optB88-vdW predicts that Mg2MoO5 (Cmcm) (at 10 GPa) has a calculated energy gap of 1.68 eV.
rSCAN predicts that K2PtBr6 (potassium platinum bromide) (#128) has a calculated energy gap of 1.58 eV.
TPSS gives the Pt-In compound Pt2In (#194) ((0001)-plane biaxial strain: -2%) a calculated energy gap of 0.00 eV.
r2SCANh gives C2H6Cl5SeTa (#36) ((001) plane strained biaxially by +2%, remaining dimensions unchanged) a calculated energy gap of 3.28 eV.
DFT-HSE06 gives Hf6Co4Si3Ge3 (Amm2) a calculated energy gap of 0.00 eV.
HSE12s predicts that Mn2B3 (manganese boride) (#63) (treated as non-magnetic) has a calculated energy gap of 0.00 eV.
DFT (LDA) gives hexagonal Ta2N (#162) ((0001)-plane biaxial strain: +1.5%) a calculated energy gap of 0.00 eV. When unstrained Ta2N (hexagonal, P63/mmc) is measured, the band gap is 0 eV (metallic, no gap).
DFT-r2SCAN gives the W-Fe-Ni compound WFe2Ni (#123) ((001)-plane biaxial strain: +1.6%) a calculated energy gap of 0.00 eV.
HSE06+D3(BJ) predicts that Ge3S4Te2 (P3m1) (+0.5% biaxial strain in the (0001) plane) has a calculated energy gap of 0.00 eV.
DFT (LDA) predicts that PtSeO4 (#63) (at 2.5 GPa) has a calculated energy gap of 0.46 eV.
DFT-r2SCAN gives La6As3PSe2 (#12) a calculated energy gap of 0.00 eV.
DFT-PBEsol gives Ba2CoLiN (barium cobalt lithium nitride) (#123) a calculated energy gap of 0.00 eV.
DFT-PBEsol gives CsTl2NbSe4 (cesium thallium niobium selenide) (#121) a calculated energy gap of 1.92 eV.
B3LYP gives delafossite CuGaO2 (#166) a calculated energy gap of 2.85 eV. Experimentally, it has a band gap of 2.55 eV (powder, optical absorption).
evGW0@r2SCAN predicts that ZrSeTe (#24) (-0.5% [010] uniaxial strain) has a calculated energy gap of 2.31 eV.
BLYP predicts that PbV2O6 (Pmma) (on the lattice of PbNb2O6) (remark: doubtful: the gap is so narrow that the bands may be crossed or inverted) has a calculated energy gap of 0.04 eV. Experimentally, unstrained PbV2O6 (Pnma) has a band gap of 2.6 eV.